Calculated properties

With r2SCAN, we obtain for SnGeO2 in Cm a computed minimum direct band gap of 2.189 eV.

Calculations on SnGeS3Se in P1 with r2SCAN yield a distance from selenium to the furthest atom in its first coordination sphere of 2.538 Å.

With PBE, we obtain for TaTe4 in P4/mcc (-3.6% biaxial strain in the (001) plane, other dimensions held) a minimum optical phonon frequency ω_min at the Γ point (imaginary modes negative) of -68.88 cm⁻¹.

Calculations on YHF2 in P4/mmm with SevenNet-0 (machine-learned potential) yield a mean atomic volume of 21 Å³ per atom.

With LDA, we obtain for HgLiTe in Pnma a DOS near E_F (about ±0.4 eV) of 0.283 states/eV per atom.

With PBEsol, we obtain for TiGe in F-43m a mass per unit volume of 4.185 g/cc, an average nearest-neighbor distance ⟨d_NN⟩ of 2.495 Å, a cell parameter a of 5.761 Å and an average Ti-site bond length (4 nearest neighbors) of 2.495 Å. Experimentally, TiGe (orthorhombic, Pmm2) has a density of 5.86 g/cm³.

Calculations on ordered ZnS0.4Se0.4Te0.2 in R3m (+0.8% isotropic strain within the (10-10) plane) with PBE yield a mean atomic volume of 24 Å³ per atom.

Calculations on CoNiCuAl3 in Pm (-2.25% isotropic strain within the (010) plane) with PBEsol yield a total magnetic moment per atom of 0.1 μB/atom.

With AM05, we obtain for KAlSiO4 in P31c (-3% biaxial strain in (0001), no Poisson relaxation) a computed minimum direct band gap of 4.879 eV.

Calculations on ordered Mg0.25Zn0.75S0.5Se0.5 in P3m1 (ε_[1-100] = +3%, uniaxial) with PBEsol yield an electron band mass of 0.15 mₑ.

With r2SCAN, we obtain for SnTiSe4 in P-3m1 a DOS near E_F (about ±0.4 eV) of 0.182 states/eV per atom.

Calculations on AgLiCuS2 in I-4m2 with PBEsol+D3(BJ) yield a DOS near E_F (about ±0.2 eV) of 0.550 states/eV per atom.

Calculations on TaMo7 in C2/m (P = 8 GPa) with EAM (force field) yield a mean atomic volume of 15 Å³ per atom.

Calculations on BaFe2TiO6 in R-3c with PBE+U yield a total magnetic moment per atom of 0.0 μB/atom.

Calculations on Lu2ZnS4 in Fd-3m with MACE-MPA-0 (machine-learned potential) yield a ΔE_f of -1.7 eV atom⁻¹.

Calculations on HfWO4 in P21/c (+0.5% uniaxial strain along [010]) with MACE-MPA-0 (machine-learned potential) yield a mean atomic volume of 13 Å³ per atom.

Calculations on ordered Mg0.5Zn0.5S0.5Se0.5 in P3m1 with TASK yield an electron band mass of 0.26 mₑ.

Calculations on ordered AlTe0.25Se0.5S0.25 in P3m1 with PBE+D3(BJ) yield an electron band mass of 0.56 mₑ.

With MACE-MPA-0 (machine-learned potential), we obtain for ordered CuIn0.5Ga0.5O2 in P-3m1 (-1.2% isotropic strain within the (0001) plane) a mean atomic volume of 13 Å³ per atom.

Calculations on ordered In0.2Ga0.8As0.5Sb0.5 in Cm (-1% isotropic strain within the (001) plane) with PBEsol yield a distance from arsenic to the furthest atom in its first coordination sphere of 2.616 Å and an out-of-plane strain normal to (001) of 0.709 %.

With PET-OMat-S (machine-learned potential), we obtain for YGaN2 in P4/mmm a C44 of 104.2 GPa.

Calculations on Li5HfNAs2 in P4/mmm with PBEsol yield a mean atomic volume of 15 Å³ per atom.

Calculations on Sb2PAs in P-4m2 with PET-OMAD-S (machine-learned potential) (remark: without LO-TO splitting) yield a maximum zone-center phonon frequency (no LO-TO splitting) of 202 cm⁻¹.

With PBEsol, we obtain for In2GaAlN4 in Pm (-2% uniaxial strain along [001]) a computed minimum direct band gap of 0.571 eV.

With MACE-MPA-0 (machine-learned potential), we obtain for LaFePtGa2 in I-4m2 a mean atomic volume of 19 Å³ per atom.

With PBEsol, we obtain for MgZn2O3 in Cmc2_1 a mean atomic volume of 12 Å³ per atom.

Calculations on 1T-hafnium disulfide (ε_[1-100] = +1%, uniaxial) with HSE06@PBE yield a computed band gap of 1.8 eV. In experiments on unstrained HfS2 (P-3m1), the band gap is 1.96 eV (indirect).

With r2SCAN, we obtain for kesterite Cu2ZnSnSe4 in I-4 a mean atomic volume of 23 Å³ per atom. Measurements on Cu2ZnSnSe4 (I-42m) find a volume of 22.93 Å³/atom (diffraction).

With PET-OMat-S+D3(BJ) (machine-learned potential), we obtain for NbCoSn half-Heusler (-1.5% isotropic strain within the (001) plane) a mean atomic volume of 17 Å³ per atom. Experimentally, unstrained NbCoSn (F-43m) has a volume of 17.57 Å³/atom (diffraction).

Calculations on B5N2P3 in Imm2 (+3% isotropic strain within the (010) plane) with PBE yield a cell parameter a of 3.061 Å, a lattice constant b of 14.69 Å, a lattice parameter c of 4.344 Å, a mass per unit volume of 2.975 g/cc, an average nearest-neighbor distance ⟨d_NN⟩ of 1.746 Å and a shortest B–neighbor distance in the first coordination shell of 1.597 Å.

With r2SCAN, we obtain for Ag2CuSn in Pmm2 (ε_[001] = -0.5%, uniaxial) a DOS near E_F (about ±0.2 eV) of 0.255 states/eV per atom, a strain energy per atom of 0.105 meV per atom and a longitudinal stress in uniaxial tension (+) or compression (−) of -0.352 GPa.

With LDA, we obtain for B1 aluminum nitride a Poisson's ratio (Voigt–Reuss–Hill average) of 0.151, a longitudinal sound velocity v_l (polycrystalline) of 12.03 km s⁻¹, a transverse elastic wave velocity in the polycrystal of 7.711 km s⁻¹ and a θ_D^el of 1256 K. In the lab, AlN (P63mc) shows a Poisson's ratio of 0.24 (ceramic), a longitudinal speed of sound of 10.79 km/s (ceramic, average over several tests, plate impact tests), a transverse speed of sound of 6360 m/s and a Debye temperature of 1150 K (298 K).